Simulation summary

With DFT-r2SCAN, we obtain for 2H-LiNbSe₂ an atomic volume of 18.2 Å³/atom.
With DFT-r2SCAN, we obtain for AgNbO3 in Pmc21 an atomic volume of 12.3 Å³/atom. In the lab, AgNbO3 (Pbcm) shows a volume of 12.15 Å³/atom (292 K, diffraction).